Computed values

| compound | space group | functional | result | measured |
|---|---|---|---|---|
| orthorhombic hafnium titanate | Cmmm, no. 65 | HSE06 | calculated minimum direct band gap 3.88 eV | - |
| cubic RhAsS | P2_13, no. 198 | HSE06 | calculated minimum direct band gap 2.26 eV; calculated E_g (with SOC) 1.88 eV | RhAsS (phase not stated): band gap 1.2 eV |
| rhombohedral BiFe(BO3)2 | R-3, no. 148 | r2SCAN+U | calculated minimum direct band gap 2.30 eV; calculated E_g (with SOC) 2.20 eV | - |
| hexagonal SrZnOSe | P6_3mc, no. 186 | HSE06 | calculated minimum direct band gap 3.19 eV | - |
| tetragonal BaCu2S2 | I4/mmm, no. 139 | HSE06 | calculated minimum direct band gap 1.42 eV | BaCu2S2 (α, Pnma): band gap 2.3 eV |
| monoclinic In2TeSe4 | C2/m, no. 12 | HSE06 | calculated minimum direct band gap 1.78 eV; calculated E_g (with SOC) 1.33 eV | - |
| monoclinic TaNb2O6 | P2_1/c, no. 14 | HSE06 | calculated minimum direct band gap 0.68 eV | - |
| orthorhombic ZnNiGeO4 | Imma, no. 74 | r2SCAN+U | calculated minimum direct band gap 2.45 eV | - |
| Pb2Mg(BO3)2 | C2/c | r2SCAN | calculated minimum direct band gap 3.42 eV | - |
| brannerite-type manganese metavanadate | C2/m, no. 12 | HSE06 | calculated minimum direct band gap 2.11 eV | smallest direct gap 1.44 eV (powder, diffuse reflectance) |
| tetragonal Rb4SeS | P4/mmm, no. 123 | HSE06 | calculated minimum direct band gap 2.83 eV; calculated E_g (with SOC) 2.77 eV | - |
| rhombohedral perovskite potassium niobium oxide | - | HSE06 | calculated minimum direct band gap 4.50 eV | - |
| monoclinic ScWN3 | C2/c, no. 15 | HSE06 | calculated minimum direct band gap 2.99 eV; calculated E_g (with SOC) 2.89 eV | - |
| double perovskite Ca2CrWO6 | - | HSE06 | calculated minimum direct band gap 1.04 eV; calculated density 6.06 g cm⁻³; ΔE vs. competing phases 59 meV/atom | - |
| tetragonal lanthanum oxytelluride | I4/mmm, no. 139 | HSE06 | calculated minimum direct band gap 3.07 eV | - |
| BiGaO3 | Pcca | HSE06 | calculated minimum direct band gap 3.18 eV; calculated E_g (with SOC) 2.96 eV; calculated density 7.74 g cm⁻³; ΔE vs. competing phases 15 meV/atom | - |